At the DFT-HSE06 level, AgBeAlTe3 (silver beryllium aluminum telluride) (C222_1) shows a calculated minimum direct band gap of 2.46 eV.
According to DFT-r2SCAN, ThCu2As2 (P-3m1) has a calculated minimum direct band gap of 0.81 eV.
According to DFT-HSE06, Na2LiAlH6 (P21/c) has a calculated minimum direct band gap of 4.00 eV.
At the DFT-HSE06 level, α-Mg2O4Si shows a calculated minimum direct band gap of 6.70 eV, a ρ of 3.23 g/cm³ and a decomposition energy (negative if stable) of -31 meV per atom. Experiment gives it an optical gap of 7.5 eV (forsterite, single crystal, onset of absorption, possibly excitonic, band gap may be higher, optical transmission) and a density of 3.21 g/cm³ (olivine).
At the DFT-HSE06 level, SSe8 (C2) shows a calculated minimum direct band gap of 1.89 eV and a calculated E_gap with SO coupling of 1.70 eV.
At the DFT-HSE06 level, AcAl2N3 (actinium aluminum nitride) (Cmc2_1) shows a calculated minimum direct band gap of 3.39 eV and a calculated E_gap with SO coupling of 3.28 eV.
At the DFT-HSE06 level, F5LiOTe (P1) shows a calculated minimum direct band gap of 4.78 eV and a calculated E_gap with SO coupling of 4.79 eV.
According to DFT-HSE06, ordered W0.5Mo0.5O3 (P2_1/m) has a calculated minimum direct band gap of 3.68 eV and a calculated E_gap with SO coupling of 2.70 eV.
At the DFT-HSE06 level, Y2HfO5 (Cmcm) shows a calculated minimum direct band gap of 5.94 eV.
At the DFT-HSE06 level, BaAl2O4 (P-31m) shows a calculated minimum direct band gap of 6.10 eV. As measured, BaAl2O4 (P63) has an optical gap of 6.5 eV (roughly, at 10 K, by ultraviolet excitation spectroscopy, on a powder).
According to DFT-HSE06, CaGeHfO5 (C2/c) has a calculated minimum direct band gap of 5.62 eV.
At the DFT-HSE06 level, CaNb2O4 (Cmm2) shows a calculated minimum direct band gap of 2.43 eV.
At the DFT-HSE06 level, NaLiCaZrF8 (C2) shows a calculated minimum direct band gap of 8.63 eV and a decomposition energy (negative if stable) of 20 meV per atom.
According to DFT-HSE06, As3LaO9 (C222_1) has a calculated minimum direct band gap of 5.23 eV and a calculated E_gap with SO coupling of 5.23 eV.
At the DFT-HSE06 level, Li2MgSe2SiTe2 (Pc) shows a calculated minimum direct band gap of 3.05 eV and a calculated E_gap with SO coupling of 2.83 eV.
At the DFT-HSE06 level, Ba2P2S6 (P21/c) shows a calculated minimum direct band gap of 4.30 eV. In the lab, Ba2P2S6 (P21/c) shows a band gap of 4.3 eV (powder, 295 K, UV-vis diffuse reflectance).